Computed values

Task: estimate the r2SCAN+rVV10 result for 1T-ZrSe2 (P-3m1).
Answer: calculated bandgap energy 0.59 eV
As measured, it has an optical gap of 1.2 eV (C6 (CdI2 type), 298 K).

Q: What does hybrid DFT (HSE06) give for Ba2BiInS5 (Cmc21)?
A: The calculated bandgap energy is 2.27 eV.
As measured, it has a band gap of 1.55 eV (UV-vis-NIR optical absorption).

Task: estimate the hybrid DFT (HSE06) result for Ca4As2S (I-42d).
Answer: calculated bandgap energy 2.38 eV

Task: estimate the DFT-PBEsol result for Bi24Nb2O41 (P222).
Answer: calculated bandgap energy 1.54 eV